LiNiPO$_4$ in Cmcm, #63 was studied in r2SCAN+U, where its volume per atom equals 9.6 Å3/atom. In the lab, LiNiPO4 (Pnma) shows a volume of 9.81 Å³/atom (diffraction).
PtTe$_5$ in P2$_1$/m, #11 was studied in r2SCAN+rVV10, where its volume per atom equals 30.5 Å3/atom.